Calculated properties

Crystal & Symmetry & Case & Method & Mean atomic volume [Å^3/atom] & measured \\
\hline
simple cubic Bi & Pm-3m & - & r2SCAN & 34.5 & Bi (R-3m): volume 34.99 Å³/atom (4 K, diffraction) \\
SnHf3Se2Te6 & P3m1 & - & rev-vdW-DF2 & 29.1 & - \\
Ru7Ni3 & Amm2 & (100) biaxial strain, ε = +1.6% & r2SCAN & 13.0 & - \\
Ag3SbAs2Cl2 & Fmm2 & under 3 GPa pressure & PBEsol & 19.6 & - \\